Simulation summary

As measured, CdS (P63mc) has an ionisation energy of 7.26 eV (photoemission). Calculations on the (10-10) wurtzite cadmium sulphide surface (P6_3mc) (3.6-Å-thick slab) with DFT-PBE yield a VBM depth below vacuum of 5.78 eV.

With DFT-PBEsol, we obtain for the (11-20) CdZnSSe surface (R3m) (6.0-Å-thick slab) a VBM depth below vacuum of 5.78 eV.

With PBE0@PBE, we obtain for the (110) surface of HfGeTe4 (Cmc21) (7.7 Å film) a VBM depth below vacuum of 5.46 eV.

With DFT-HSE06, we obtain for a 2D slab of ordered Mo0.75W0.25Te2 (remark: doubtful: the step to a band edge, which was taken from another method's bands, may not hold here) a VBM depth below vacuum of 5.16 eV.

With DFT-PBE, we obtain for the (110) sodium carbide surface (I4_1/acd) (7.1-Å-thick slab) a VBM depth below vacuum of 4.92 eV.

Measurements on NaCl (Fm-3m) find an ionisation energy of 9 eV. Calculations on the (110) table salt surface (7.9-Å-thick slab) with revPBE yield a VBM depth below vacuum of 6.22 eV.

With DFT-PBE, we obtain for a 2D slab of SnPtS4 a VBM depth below vacuum of 6.11 eV.

With PBE+D3(BJ), we obtain for a 2D slab of zirconium triselenide (P2_1/m) (number of layers: 1) a VBM depth below vacuum of 5.20 eV.

Calculations on a 2D slab of InGaSeTe with BLYP (remark: doubtful) yield a VBM depth below vacuum of 4.61 eV.

Calculations on a 2D slab of zirconium(IV) sulfide with DFT-PBE yield a VBM depth below vacuum of 6.38 eV.

Calculations on the (0001) surface of alpha-quartz GeO2 (P3221) (5.8 Å film) with HSE06@PBE yield a VBM depth below vacuum of 9.59 eV.

Calculations on the (001) surface of ZnSnO3 (C2/m) (7.6 Å film) with WC yield a VBM depth below vacuum of 7.56 eV.

In experiments on AlN (P63mc), the ionisation energy is 9.5 eV (air-exposed epitaxial film, unchanged after sputter and anneal, synchrotron ARUPS). With PBE+D3, we obtain for the (110) aluminum nitride surface (F-43m) (4.6-Å-thick slab) a VBM depth below vacuum of 5.23 eV.

With DFT-PBE, we obtain for the (010) ordered Sn0.5Ge0.5Te surface (Cm) (6.4-Å-thick slab) a VBM depth below vacuum of 4.54 eV.

With r2SCAN+D3(BJ), we obtain for a 2D slab of Sb2SeTe2 (R3m) (2L) (remark: doubtful) a VBM depth below vacuum of 5.51 eV.

With DFT-PBEsol, we obtain for a 2D slab of molybdenum diselenide (+0.5% in-plane biaxial strain) a VBM depth below vacuum of 5.38 eV.

When the (110) surface of GaP (F-43m) is measured, the ionisation energy is 6.01 eV ((110) face). Calculations on the (110) gallium(III) phosphide surface (5.8-Å-thick slab) with HSE06@PBE yield a VBM depth below vacuum of 5.85 eV.

Calculations on the (010) ordered Si0.5Sn0.5 surface (Imm2) (film thickness: 8.4 Å, termination: H) with BLYP yield a VBM depth below vacuum of 3.95 eV.

In experiments on the (110) surface of GaSb (F-43m), the ionisation energy is 4.76 eV (single crystal, (110) face, photoelectric threshold). Calculations on the (110) gallium antimonide surface (8.6-Å-thick slab) with DFT (LDA) yield a VBM depth below vacuum of 4.70 eV.

With DFT-r2SCAN, we obtain for the (100) surface of Ga2NAs (Pmn21) (3.6 Å film) a VBM depth below vacuum of 5.74 eV.

With DFT (LDA), we obtain for a 2D slab of AgBiOCl2 (Cmcm) (number of layers: 1) a VBM depth below vacuum of 4.38 eV.

Calculations on the (11-20) ordered Si0.5Ge0.5 surface (R-3m) (film thickness: 3.9 Å, termination: H) with HSE06@PBE yield a VBM depth below vacuum of 5.39 eV.

With optB86b-vdW, we obtain for the (11-20) Cd2MgS3 surface (P3m1) (4.1-Å-thick slab) a VBM depth below vacuum of 6.31 eV.

Calculations on the (010) surface of Ga2AlSbAs2 (Imm2) (8.3 Å film) with DFT-HSE06 yield a VBM depth below vacuum of 5.20 eV.

Experiment gives CuInS2 (I-42d) an ionisation energy of 5.05 eV. Calculations on the (11-20) copper indium sulfide surface (P3m1) (7.9-Å-thick slab) with DFT-PBE yield a VBM depth below vacuum of 4.92 eV.

With PBE0@PBE, we obtain for the (001) HfSnO4 surface (P2_1/c) (10.7-Å-thick slab) a VBM depth below vacuum of 8.36 eV.

Calculations on the (010) Sr2PbO4-type cadmium orthostannate surface (10.0-Å-thick slab) with PBE+D3(BJ) yield a VBM depth below vacuum of 5.90 eV.

With DFT-HSE06, we obtain for a 2D slab of molybdenum ditelluride a VBM depth below vacuum of 5.23 eV.

With DFT-PBE, we obtain for the (110) chalcopyrite cadmium germanium arsenide surface (I-42d) (4.2-Å-thick slab) a VBM depth below vacuum of 5.29 eV.

With HSEsol, we obtain for the (11-20) Cd3Se2Te surface (P3m1) (6.6-Å-thick slab) a VBM depth below vacuum of 6.07 eV.

With DFT-PBE, we obtain for the (010) B3AlP2As2 surface (Cm) (3.4-Å-thick slab) a VBM depth below vacuum of 5.47 eV.

With WC, we obtain for the (100) Mg3F2Br4 surface (I4/mmm) (15.4-Å-thick slab) a VBM depth below vacuum of 7.21 eV.